- In2Ga2P3As (P3m1): DFT-HSE06 calculated bandgap energy 1.20 eV
- ordered Mg0.75Zn0.25Se (P-43m): DFT-HSE06 calculated bandgap energy 3.23 eV
- Sr6ZrO8 (Fm-3m): DFT (LDA) calculated bandgap energy 3.66 eV
- LiBiTi2O6 (Pmm2): DFT-r2SCAN calculated bandgap energy 3.20 eV
- ordered Mg0.5Zn0.5Se (R3m): evGW0@r2SCAN calculated bandgap energy 3.34 eV
- Zn2SeTe (R-3m), on the lattice of Sn2SeTe: DFT (LDA) calculated bandgap energy 0.00 eV; vs experiment: unstrained ZnSe0.5Te0.5 (alloy, F-43m): band gap = 2.12 eV
- ordered WSi0.75Ge0.25 (C2/m), cell parameters taken from Ti4Si3Ge: DFT (LDA) calculated bandgap energy 0.00 eV
- rhombohedral BaTiO3: DFT-HSE06 calculated bandgap energy 3.98 eV; vs experiment: BaTiO3 (tetragonal, P4mm): band gap = 3.3 eV
- L12 AuNi3, cell parameters taken from AuCu3: DFT-HSE06 calculated bandgap energy 0.00 eV
- CsSnI3 (I4/mcm): DFT-r2SCAN calculated bandgap energy 0.62 eV
- BaMg2AuAg (Fmm2): rVV10 calculated bandgap energy 0.00 eV
- Sn3SSe5 (R3): RS-DDH calculated bandgap energy 1.43 eV; vs experiment: Sn3SSe5 (alloy, P-3m1): optical gap = 1.41 eV (300 K, piezoreflectance)
- NaLi5O6 (Cm): HISS calculated bandgap energy 6.07 eV
- CaLuZn4 (F-43m): N12 calculated bandgap energy 0.00 eV
- CoZnSi (P21/m), on the lattice of CoAlSi: HISS calculated bandgap energy 0.00 eV
- ScBi2SbS6 (P1): DFT-r2SCAN calculated bandgap energy 1.97 eV
- Ag2HgGeS2Te2 (C2), -1.5% uniaxial strain along [010]: r2SCANh calculated bandgap energy 0.74 eV
- Pb2Zn3CdO6 (C2): HISS+SOC calculated bandgap energy 2.79 eV
- VMoC (P31m): DFT-r2SCAN calculated bandgap energy 0.00 eV; vs experiment: VMoC (hexagonal): band gap = 0 eV (a metal, no gap)
- D022 TaAl3: vdW-DF3-opt2 calculated bandgap energy 0.00 eV; vs experiment: band gap = 0 eV (metallic, no gap)
- SrYAuSeTe2 (Cmcm): DFT-HSE06 calculated bandgap energy 1.42 eV
- Mg2ZnCdSe4 (Cm): DFT-HSE06 calculated bandgap energy 2.57 eV
- SrAgAs (P63/mmc): DFT-HSE06 calculated bandgap energy 0.37 eV
- Ti6NbMoGe4 (C2/m): r2SCAN+SOC calculated bandgap energy 0.00 eV
- CaY4Se7 (Cm): GW (G0W0 from PBEsol) calculated bandgap energy 1.56 eV
- In2Al2SbAs3 (P-4m2), ε = +1.5% along [001], all other strain components zero: DFT-r2SCAN calculated bandgap energy 0.65 eV
- BaLuO6Cl (P312): DFT (LDA) calculated bandgap energy 1.01 eV
- PbLaS2F (P4/nmm): DFT-HSE06 calculated bandgap energy 0.70 eV
- La6MoO12 (R-3), +0.75% (10-10) biaxial strain: DFT-PBEsol calculated bandgap energy 2.46 eV
- Ag2ZnBr4 (I-4): HISS+SOC calculated bandgap energy 3.80 eV
- Mg2GaBiO6 (R3): QSGW calculated bandgap energy 3.89 eV
- ZnGaSnBi3 (C2): DFT-HSE06 calculated bandgap energy 0.00 eV